Computed values

Experiment gives AgGaS2 (I-42d) a highest zone-centre phonon of 368 cm⁻¹ (a transverse E mode).
Task: estimate the optB88-vdW result for chalcopyrite AgGaS<sub>2</sub> (No. 122) (remark: without LO-TO splitting).
Answer: ω<sub>max</sub>(Γ) 339 cm^-1

Q: What does B3LYP give for Mg2GeSe4 (Pnma)?
A: The a-axis length is 13.716 Å, the lattice parameter b is 7.981 Å and the unit-cell edge length c is 6.418 Å.

In the lab, Ga4Se7Sn (Pc) shows a volume of 26.25 Å³/atom (293 K, diffraction).
Q: What does r2SCAN+D3 give for Ga<sub>4</sub>Se<sub>7</sub>Sn (No. 7) (remark: D3 may have made this false)?
A: The average volume per atom is 26.5 Å^3/atom.

When AlSb (F-43m) is measured, the highest zone-centre phonon is 319 cm⁻¹ (infrared reststrahlen reflectivity).
Q: What does HSEsol give for B3 AlSb (remark: without LO-TO splitting)?
A: The ω<sub>max</sub>(Γ) is 323 cm^-1.

In the lab, BrCs (Pm-3m) shows an electronic permittivity of 2.78.
Task: estimate the GGA-PBE result for CsCl-type BrCs.
Answer: high-frequency dielectric constant 2.93

Experiment gives IrSc (Pm-3m) a = 3.205 Å (CsCl type).
Task: estimate the BLYP result for CsCl-type IrSc.
Answer: a-axis length 3.272 Å

Task: estimate the revPBE+D3 result for rock-salt SeYb.
Answer: orientation-averaged shear modulus G 45.1 GPa, aggregate Young's modulus 107 GPa, isotropic transverse contraction ratio 0.188, elastic stiffness constant C<sub>11</sub> 168 GPa, elastic stiffness constant C<sub>12</sub> 2.2 GPa and elastic stiffness constant C<sub>13</sub> 2.2 GPa

Experimentally, GdIr2 (Fd-3m) has a formation enthalpy of -210 kJ/mol, or -0.71 eV/atom (powder, direct synthesis calorimetry).
Q: What does AM05 give for C15 GdIr<sub>2</sub>?
A: The heat of formation is -0.74 eV per atom.

Experiment gives MgO4W (P2/c) a = 4.686, b = 5.674, c = 4.927 Å (powder XRD, on the paper's own axes).
Task: estimate the GGA-PBEsol result for monoclinic MgO<sub>4</sub>W.
Answer: a-axis length 4.692 Å, lattice parameter b 5.684 Å, unit-cell edge length c 4.921 Å and angle β between lattice vectors a and c 90.56 °

Task: estimate the HSE06+D3 result for Al<sub>2</sub>Mo<sub>3</sub>O<sub>12</sub> (No. 14) (remark: D3 may have made this false).
Answer: average volume per atom 14.3 Å^3/atom

Experimentally, B12Zr (Fm-3m) has a volume of 7.81 Å³/atom (140 K, diffraction).
Task: estimate the DFT-LDA result for B<sub>12</sub>Zr (No. 225).
Answer: average volume per atom 7.5 Å^3/atom

As measured, CaZn2P2 (P-3m1) has a volume of 19.31 Å³/atom (diffraction).
Q: What does AM05 give for CaZn2P2 (P-3m1)?
A: The average volume per atom is 18.5 Å^3/atom.

In the lab, Bi12GeO20 (I23) shows a refractive index of 2.55 (body-centred cubic, at 510 nm, 298 K).
Q: What does r²SCAN give for sillenite-type Bi<sub>12</sub>GeO<sub>20</sub> (geometry optimized at the r²SCAN+rVV10 level) (remark: of the electrons alone, at long wavelengths)?
A: The optical index n is 2.41 and the n<sub>max</sub> − n<sub>min</sub> is 0.000.

Experiment gives Ni3Sn4 (C2/m) a volume of 17.86 Å³/atom (diffraction).
Q: What does RPBE give for Ni<sub>3</sub>Sn<sub>4</sub> (No. 12)?
A: The average volume per atom is 18.9 Å^3/atom.

In experiments on FeSi2 (Cmce), the formation enthalpy is -19.4 kcal/mol (β-lebeauite, 298 K).
Q: What does PBE0 give for β-FeSi<sub>2</sub>?
A: The heat of formation is -0.09 eV per atom.

Experiment gives Mn2VAl (Fm-3m) a = 5.875 Å (L21).
Q: What does revPBE give for Heusler Mn2VAl (Fm-3m)?
A: The a-axis length is 5.849 Å.

Experiment gives FePt3 (Pm-3m) a formation enthalpy of -82.78 kJ/mol (high-temperature direct synthesis calorimetry).
Q: What does revPBE+D3 give for L12 FePt<sub>3</sub>?
A: The heat of formation is -0.20 eV per atom.

When MoO3 (Pnma) is measured, the formation enthalpy is -1.955 eV/atom (orthorhombic MoO3 type, 298 K).
Q: What does GGA-PBEsol give for alpha-MoO3 (Pnma)?
A: The heat of formation is -1.94 eV per atom.

Task: estimate the vdW-DF-cx result for As<sub>2</sub>GeMn (No. 122).
Answer: heat of formation 0.07 eV per atom

Experiment gives Sb (R-3m) a C33 of 42.7 GPa (single crystal, 293 K, ultrasonic), a C44 of 39.3 GPa (single crystal, 295 K) and a C66 of 34.2 GPa (single crystal, 298 K).
Q: What does rVV10 give for rhombohedral Sb?
A: The elastic stiffness constant C<sub>33</sub> is 38.0 GPa, the elastic stiffness constant C<sub>44</sub> is 26.1 GPa and the elastic stiffness constant C<sub>66</sub> is 31.8 GPa.

When AgI (P63mc) is measured, the bulk modulus is 24 GPa (B4, 295 K).
Task: estimate the r2SCAN0 result for beta-AgI.
Answer: incompressibility 28 GPa

Measurements on B2Cr (P6/mmm) find a Debye temperature of 726 K.
Task: estimate the r2SCAN0 result for AlB2-type B<sub>2</sub>Cr.
Answer: Debye temperature θ<sub>D</sub> 1064 K

In experiments on Ni5Zr (F-43m), the formation enthalpy is -209.9 kJ/mol (powder, calorimetry).
Q: What does r2SCAN0 give for AuBe5-type Ni<sub>5</sub>Zr (No. 216)?
A: The heat of formation is -0.29 eV per atom.

Task: estimate the HSEsol result for Ba2TiGe2O8 (Cmm2).
Answer: high-frequency dielectric constant 3.15

When Cl2Pb (Pnma) is measured, the band gap is 4.88 eV (orthorhombic, 298 K).
Q: What does r2SCANh give for cotunnite (Cl<sub>2</sub>Pb) (No. 62) (geometry optimized at the r²SCAN+rVV10 level)?
A: The calculated direct gap E<sub>g</sub>^dir is 5.04 eV.

Q: What does vdW-DF2 give for monoclinic WO2 (P21/c)?
A: The net magnetization is 0.00 μB per atom.

Task: estimate the HSE06 with spin-orbit coupling result for elpasolite AgBiCl<sub>6</sub>Cs<sub>2</sub> (geometry optimized at the r²SCAN+rVV10 level).
Answer: calculated direct gap E<sub>g</sub>^dir 2.76 eV

Task: estimate the r2SCAN+rVV10 result for Th3P4-type La<sub>3</sub>S<sub>4</sub>.
Answer: net magnetization 0.00 μB per atom

In the lab, Cu12S13Sb4 (I-43m) shows a formation enthalpy of -929 kJ/mol, or -0.332 eV per atom (at 298 K, by electromotive force measurements).
Q: What does r2SCANh give for Cu<sub>12</sub>S<sub>13</sub>Sb<sub>4</sub> tetrahedrite?
A: The heat of formation is -0.33 eV per atom.

In experiments on O6Sb2Zn (P42/mnm), the band gap is 3.31 eV (single crystal, 295 K, UV-vis absorption edge).
Q: What does r2SCAN with independent particles and HSE06's gap, where absorption reaches 1 per μm give for ordoñezite (O<sub>6</sub>Sb<sub>2</sub>Zn) (geometry optimized with r2SCAN)?
A: The calculated optical bandgap (E<sub>g</sub>^opt) is 3.55 eV.

Task: estimate the r2SCANh result for spinel-type C<sub>4</sub>K<sub>2</sub>N<sub>4</sub>Zn.
Answer: calculated E<sub>gap</sub> 7.52 eV

Q: What does r2SCAN0 give for O<sub>13</sub>V<sub>6</sub> (No. 12)?
A: The net magnetization is 0.21 μB per atom.